| Crystal | Space group | Case | Functional | Remark | Result | experiment |
|---|---|---|---|---|---|---|
| tetragonal Al1 Ru2 Ti3 | No. 123 | - | LDA (VWN) | - | theoretical band-gap energy 0.00 eV | - |
| orthorhombic carbon dioxide | No. 60 | at 2 GPa | HISS | - | theoretical direct band gap 9.506 eV | - |
| tetragonal Al1 Fe2 Rh2 Si1 Ti2 | No. 115 | - | BEEF-vdW | - | mean density of states in a window of roughly ±0.2 eV centred on E_F 0.486 states/eV per atom; spin polarization ratio near the Fermi energy 90.46 %; largest local spin magnetic moment μ_spin 0.603 μ_B | - |
| trigonal C3 Ge3 Hf1 Ta5 | No. 156 | - | PBEsol | - | average volume per atom 16.8 Å³/atom | - |
| Rh3Ni5 | I-4m2 | - | MACE-MPA-0 (machine-learned potential) | - | isotropic shear modulus μ (Hill approximation) 97.18 GPa; Young's modulus (Voigt–Reuss–Hill average) 253.8 GPa; single-crystal elastic constant C11 295.6 GPa; single-crystal elastic constant C12 178.0 GPa; single-crystal elastic constant C13 174.1 GPa; single-crystal elastic constant C33 313.8 GPa | - |
| PdNi7Si8 | Cm | - | MACE-MPA-0 (machine-learned potential) | - | isotropic shear modulus μ (Hill approximation) 69.64 GPa; Young's modulus (Voigt–Reuss–Hill average) 182.6 GPa; VRH Poisson's ratio 0.311; longitudinal wave velocity of the polycrystalline aggregate 6.406 km s⁻¹; speed of sound (shear waves, polycrystal) 3.354 km s⁻¹; Debye temperature from elastic constants 482.1 K | - |
| cubic CmPt2 | No. 227 | at 3 GPa | HSE06 | - | theoretical band-gap energy 0.00 eV | - |
| hexagonal C1 Mn2 | No. 194 | - | vdW-DF-C09 | - | E_form -0.18 eV per atom | - |
| orthorhombic Ru1 Si1 Ti1 | No. 62 | -2% uniaxial strain along [010] | r2SCAN | - | strain energy per atom 2.633 meV/atom; applied uniaxial stress (σ > 0 for tension) -2.683 GPa | - |
| trigonal Hf3 S1 Se1 Te4 | No. 156 | at 8 GPa | rev-vdW-DF2 | - | mean density of states in a window of roughly ±0.2 eV centred on E_F 0.312 states/eV per atom | - |
| orthorhombic C6H2Cl2N2O | No. 19 | - | rVV10 | - | average volume per atom 13.0 Å³/atom | - |
| monoclinic C4H4I2HgN2 | No. 15 | - | HSE06+D3(BJ) | doubtful: it includes the strain energy of another functional's geometry | E_form -0.07 eV per atom | - |
| tetragonal As2 Ce1 Ru2 | No. 139 | - | PBEsol | - | E_form -0.70 eV per atom | - |
| monoclinic Pt2 S2 Se4 Ti1 | No. 8 | on the lattice of ZrPt2S2Se4 | rev-vdW-DF2 | - | orientationally averaged effective hole mass (harmonic average) 0.643 m0 | - |
| tetragonal Au1 Ga12 Pt1 Sr2 | No. 139 | on the lattice of Sr2PtAuAl12 | PET-OMAD-S (machine-learned potential) | - | bulk modulus B_0 56 GPa | - |
| tetragonal Ge1 Nb1 Ta1 | No. 129 | - | PET-OMat-S (machine-learned potential) | - | single-crystal elastic constant C44 31.75 GPa; VRH Poisson's ratio 0.378 | - |
| CH5NSe2 | Pc | at 4 GPa | r2SCAN | - | theoretical direct band gap 1.014 eV | - |
| ZrSiC2 | P3m1 | -0.75% biaxial strain in the (0001) plane | PBEsol | - | theoretical direct band gap 0.214 eV | - |
| h-boron nitride | No. 194 | -4.5% biaxial strain in the (0001) plane | HSE06@PBE | - | theoretical direct band gap 5.216 eV | BN (hexagonal (h-BN), P63/mmc): smallest direct gap = 6.45 eV (film, doped, 300 K, photocurrent excitation spectroscopy) |
| rhombohedral Cu3 Se2 | No. 155 | - | LDA | - | mean density of states in a window of roughly ±0.2 eV centred on E_F 0.866 states/eV per atom | - |
| tetragonal Ag1 Al1 Hf1 Se4 | No. 82 | - | r2SCAN | - | conduction-band effective mass 0.73 m0 | - |
| orthorhombic ordered MgSb0.5As1.5 | No. 36 | - | M08-HX | - | theoretical direct band gap 3.550 eV | - |
| tetragonal Bi1 Co1 Rh2 | No. 139 | - | PBEsol | without LO-TO splitting | highest-frequency Γ mode without LO–TO splitting 205 1/cm | - |
| orthorhombic strontium monoaluminate | No. 40 | - | SCAN | doubtful: it includes the strain energy of another functional's geometry | E_form -3.40 eV per atom | SrAl2O4 (P21): formation enthalpy = -554.98 kcal/mol, or -3.438 eV/atom (298 K) |
| tetragonal Mg1 Mn1 Se2 | No. 123 | at 10 GPa | HSE06 | not the ground state | total magnetic moment per atom 1.25 Bohr magnetons per atom | - |
| trigonal In2 Pd4 Zr3 | No. 164 | at 3 GPa | r2SCAN | - | average volume per atom 18.0 Å³/atom | - |
| orthorhombic ordered LaAs0.8Sb0.2 | No. 71 | - | TPSS | doubtful: it includes the strain energy of another functional's geometry | E_form -1.54 eV per atom | - |
| monoclinic F2 Mn1 S6 | No. 12 | spins alternating (001) planes | rev-vdW-DF2 | - | average volume per atom 18.5 Å³/atom | - |
| orthorhombic Ag1 Ba6 In3 Zn2 | No. 71 | - | PBEsol | - | E_form -0.28 eV per atom | - |
| triclinic La1 O4 Pt1 | No. 2 | - | MS-PBEl | doubtful: it includes the strain energy of another functional's geometry | E_form -1.44 eV per atom | - |
| triclinic O8 P2 Zn3 | No. 2 | -2.25% uniaxial strain along [010], other dimensions held | GW (G0W0 from r2SCAN) | doubtful: the pseudopotential, basis or grid may have caused an error | theoretical band-gap energy 6.16 eV | - |
| Al2Te3 | I41md | +3.6% uniaxial strain along [110] | HSE06 | - | ⟨ε_⊥⟩ -1.335 % | - |